Ti₂VSb (titanium vanadium antimonide) (No. 40) was studied in r2SCAN, where its maximum on-site magnetic moment equals 1.44 μ_B, its J_s equals 0.00 T, its magnitude of the spin polarization at the Fermi level equals 0.0 % and its E(lowest non-FM order) − E(FM) equals -7 meV per magnetic atom.

Within r2SCAN+rVV10, Rb₂PuCl₅ (rubidium plutonium chloride) (No. 62) (remark: the magnetic order is undecided) is found to have a maximum on-site magnetic moment of 4.72 μ_B, a J_s of 0.25 T and an E(lowest non-FM order) − E(FM) of 0.0 meV per magnetic atom.

Within r2SCAN, CoRhGe₂ (cobalt rhodium germanide) (No. 11) is found to have a maximum on-site magnetic moment of 1.09 μ_B, a J_s of 0.00 T, a magnitude of the spin polarization at the Fermi level of 0.0 % and an E(lowest non-FM order) − E(FM) of -72 meV per magnetic atom.

Within r2SCAN, Mn₄FeSb₄ (manganese iron antimonide) (No. 194) is found to have a maximum on-site magnetic moment of 3.83 μ_B, a J_s of 1.12 T, a magnitude of the spin polarization at the Fermi level of 7 % and an E(lowest non-FM order) − E(FM) of 12 meV per magnetic atom.

Within r2SCAN, Li₅PtO₆ (lithium platinum oxide) (No. 12) is found to have a maximum on-site magnetic moment of 0.78 μ_B, a J_s of 0.00 T and an E(lowest non-FM order) − E(FM) of -14.4 meV per magnetic atom.

AgNiF₃ (silver nickel fluoride) (No. 167) was studied in r2SCAN+U, where its maximum on-site magnetic moment equals 1.74 μ_B, its J_s equals 0.00 T and its E(lowest non-FM order) − E(FM) equals -52.6 meV per magnetic atom.

Ce₄B₂Cl₅ (No. 71) was studied in r2SCAN, where its maximum on-site magnetic moment equals 0.99 μ_B, its J_s equals 0.00 T, its magnitude of the spin polarization at the Fermi level equals 0.0 % and its E(lowest non-FM order) − E(FM) equals -30 meV per magnetic atom.

Mn₄SnTe₅ (manganese tin telluride) (No. 20) was studied in r2SCAN+rVV10, where its maximum on-site magnetic moment equals 4.57 μ_B, its J_s equals 0.22 T and its E(lowest non-FM order) − E(FM) equals -85 meV per magnetic atom.

Within PBE, Na₂MnS₂ (sodium manganese sulfide) (No. 72) is found to have a maximum on-site magnetic moment of 3.59 μ_B, a J_s of 0.00 T and an E(lowest non-FM order) − E(FM) of -445 meV per magnetic atom.

Within PBE, FeCo₂B (iron cobalt boride) (No. 26) is found to have a maximum on-site magnetic moment of 2.08 μ_B, a J_s of 1.35 T, a magnitude of the spin polarization at the Fermi level of 55 % and an E(lowest non-FM order) − E(FM) of 87 meV per magnetic atom.

Within r2SCAN, FeAlF6 (R-3) is found to have a maximum on-site magnetic moment of 4.07 μ_B, a J_s of 0.00 T and an E(lowest non-FM order) − E(FM) of -4 meV per magnetic atom.

Within r2SCAN, intermetallic Ti₂NiPt (No. 25) (remark: the magnetic order is undecided) is found to have a maximum on-site magnetic moment of 0.28 μ_B, a J_s of 0.00 T, a magnitude of the spin polarization at the Fermi level of 0.0 % and an E(lowest non-FM order) − E(FM) of -2 meV per magnetic atom.

Mn₂F₃ (manganese fluoride) (No. 164) was studied in r2SCAN+U, where its maximum on-site magnetic moment equals 4.29 μ_B, its J_s equals 0.00 T and its E(lowest non-FM order) − E(FM) equals -107 meV per magnetic atom.

SrOsO₄ (strontium osmium oxide) (No. 7) was studied in r2SCAN, where its maximum on-site magnetic moment equals 0.62 μ_B, its J_s equals 0.00 T and its E(lowest non-FM order) − E(FM) equals -77 meV per magnetic atom.

Within r2SCAN+U, La₂CoRuO₆ (lanthanum cobalt ruthenium oxide) (No. 148) (remark: the magnetic order is undecided) is found to have a maximum on-site magnetic moment of 2.56 μ_B and a J_s of 0.00 T.

Within r2SCAN+U, NaMnZr₂F₁₁ (sodium manganese zirconium fluoride) (No. 12) (remark: the magnetic order is undecided) is found to have a maximum on-site magnetic moment of 4.28 μ_B, a J_s of 0.00 T and an E(lowest non-FM order) − E(FM) of 0.0 meV per magnetic atom.

TlCuFe₂O₄ (thallium copper iron oxide) (No. 148) was studied in r2SCAN+rVV10, where its maximum on-site magnetic moment equals 3.51 μ_B, its J_s equals 0.00 T and its E(lowest non-FM order) − E(FM) equals -434 meV per magnetic atom.

Na₂Gd₃F₁₁ (sodium gadolinium fluoride) (No. 1) was studied in PBE, where its maximum on-site magnetic moment equals 6.83 μ_B, its J_s equals 0.35 T and its E(lowest non-FM order) − E(FM) equals 0.0 meV per magnetic atom.

hcp cobalt (No. 194) was studied in PBE, where its maximum on-site magnetic moment equals 1.69 μ_B, its J_s equals 1.73 T, its magnitude of the spin polarization at the Fermi level equals 64 % and its E(lowest non-FM order) − E(FM) equals 101 meV per magnetic atom. In the lab, it shows an ordered moment of 1.71 μB (powder, for Co) and a saturation magnetisation of 1.8 T (hcp).

VMnBe4 (P-3m1) was studied in r2SCAN, where its maximum on-site magnetic moment equals 3.12 μ_B, its J_s equals 0.00 T and its magnitude of the spin polarization at the Fermi level equals 0.0 %.

CdNiF₅ (cadmium nickel fluoride) (No. 15) was studied in HSE06, where its maximum on-site magnetic moment equals 0.84 μ_B, its J_s equals 0.00 T and its E(lowest non-FM order) − E(FM) equals -17 meV per magnetic atom.

KEuFe₄As₄ (potassium europium iron arsenide) (No. 123) was studied in r2SCAN, where its maximum on-site magnetic moment equals 6.78 μ_B, its J_s equals 0.00 T, its magnitude of the spin polarization at the Fermi level equals 0.0 % and its E(lowest non-FM order) − E(FM) equals -126 meV per magnetic atom.

Gd3O2Cl5 (P21/m) was studied in r2SCAN+rVV10 (remark: the magnetic order is undecided), where its maximum on-site magnetic moment equals 6.86 μ_B, its J_s equals 0.00 T and its E(lowest non-FM order) − E(FM) equals -2 meV per magnetic atom.

Tl₂MgNiF₆ (thallium magnesium nickel fluoride) (No. 123) was studied in r2SCAN+U, where its maximum on-site magnetic moment equals 1.76 μ_B, its J_s equals 0.00 T and its E(lowest non-FM order) − E(FM) equals -20 meV per magnetic atom.

Cd₃MnTe₄ (cadmium manganese telluride) (No. 31) was studied in HSE06, where its maximum on-site magnetic moment equals 4.52 μ_B and its J_s equals 0.00 T.

Within r2SCAN, Mn3FeAsSe3 (Cm) is found to have a maximum on-site magnetic moment of 4.11 μ_B and a J_s of 0.00 T.

Within r2SCAN+rVV10, KTiCl₃ (potassium titanium chloride) (No. 62) is found to have a maximum on-site magnetic moment of 1.36 μ_B, a J_s of 0.00 T and an E(lowest non-FM order) − E(FM) of -113 meV per magnetic atom.

Within HSE06+D3, intermetallic CrGa (No. 227) is found to have a maximum on-site magnetic moment of 3.62 μ_B, a J_s of 0.00 T and an E(lowest non-FM order) − E(FM) of -514 meV per magnetic atom.

Within r2SCAN, WC-type tantalum carbide is found to have a maximum on-site magnetic moment of 0.26 μ_B, a J_s of 0.33 T, a magnitude of the spin polarization at the Fermi level of 10 % and an E(lowest non-FM order) − E(FM) of 31.7 meV per magnetic atom.

Rb2HgNiF6 (Fm-3m) was studied in r2SCAN+U, where its maximum on-site magnetic moment equals 1.73 μ_B, its J_s equals 0.00 T and its E(lowest non-FM order) − E(FM) equals -10 meV per magnetic atom.

Na₃BaMnO₅ (sodium barium manganese oxide) (No. 1) was studied in r2SCAN, where its maximum on-site magnetic moment equals 1.63 μ_B, its J_s equals 0.00 T and its E(lowest non-FM order) − E(FM) equals -2.2 meV per magnetic atom.

Within r2SCAN+U, Cr3WO8 (Immm) is found to have a maximum on-site magnetic moment of 2.29 μ_B, a J_s of 0.76 T, a magnitude of the spin polarization at the Fermi level of 100 % and an E(lowest non-FM order) − E(FM) of 5 meV per magnetic atom.